Computed values

crystal  symmetry  lab value  functional  remark  E_form [eV/atom]
HfNi  P4/nmm  HfNi (Cmcm): formation enthalpy = -96.7 kJ/mol (by direct synthesis calorimetry)  r²SCAN+rVV10  -  -0.25
Ba₅SrTe₂Se₄  C2/m  -  DFT (r2SCAN)  -  -2.27
CaNbO3  Imma  -  hybrid DFT (HSE06)  doubtful: it includes the strain energy of another functional's geometry  -2.83
LaAlS₂  Pmn2₁  -  DFT (r2SCAN)  -  -1.68